r²SCAN predicts that VFe3Al2 (space group Cmmm) has a volume of 12.0 Å³ per atom.
r²SCAN predicts that dysprosium palladium phosphide (DyPd4P3) (space group P4/mmm) has a volume of 16.0 Å³ per atom.
r²SCAN predicts that hafnium niobium carbide (Hf4NbC4) (space group I4/m) has a volume of 13.6 Å³ per atom.
HSE06+D3 gives MgIn2GeN4 (space group Pc) a volume of 13.1 Å³ per atom.
HSE06+D3 predicts that ZnAl2GeN4 (space group I-42m) has a volume of 10.6 Å³ per atom.
r2SCAN+rVV10 predicts that In5As3Se3 (space group Pmm2) has a volume of 29.1 Å³ per atom.
r²SCAN predicts that yttrium cobalt carbide (YCoC2) (space group Amm2) has a volume of 11.9 Å³ per atom.
PBEsol predicts that AlHf23N12 (space group Pmm2) has a volume of 15.0 Å³ per atom.
HSE06 predicts that Cs24Cr7O25(SO3) (space group P1) has a volume of 24.2 Å³ per atom.
HSEsol gives beryllium gallium tin phosphide (Be15GaSn16P32) (space group P-4) a volume of 19.5 Å³ per atom.
r2SCAN+rVV10 predicts that zinc-blende InSb (space group F-43m) (no spin) has a volume of 34.6 Å³ per atom. Experiment gives InSb (F-43m) a volume of 34.12 Å³/atom (diffraction).
HSE06 predicts that Au5GeO4 (space group P21/c) has a volume of 15.8 Å³ per atom.
r2SCANh predicts that Al32SnGe15S16 (space group P-4) has a volume of 22.0 Å³ per atom.
r²SCAN gives tantalum boride (Ta8B11) (space group Imm2) a volume of 10.4 Å³ per atom.
r²SCAN predicts that intermetallic Mn14FeCo (space group P4/mmm) has a volume of 13.8 Å³ per atom.
r2SCAN+rVV10 gives TlBa8Ag7Te8F8 (space group I-4m2) a volume of 25.3 Å³ per atom.
HSE06 gives AgCuHgSnTe4 (space group I-4) a volume of 32.1 Å³ per atom.
r²SCAN predicts that Ba2ThS4 (space group Cc) (no spin) has a volume of 27.4 Å³ per atom.
r²SCAN predicts that W7Mo (space group P4/mmm) has a volume of 15.9 Å³ per atom.
HSEsol gives AgCd8In15Br32 (space group Cm) a volume of 31.9 Å³ per atom.
r²SCAN predicts that Y3Mg2Cu3 (space group P63/mcm) has a volume of 21.3 Å³ per atom.
r²SCAN gives gallium iridium oxide (GaIr3O8) (space group Immm) a volume of 10.5 Å³ per atom.
r²SCAN predicts that CoBe (space group Pm-3m) has a volume of 8.5 Å³ per atom. Experimentally, CoBe (Pm-3m) has a volume of 8.85 Å³/atom (diffraction).
r²SCAN gives intermetallic Ti3Tc2In (space group P4/mmm) a volume of 16.2 Å³ per atom.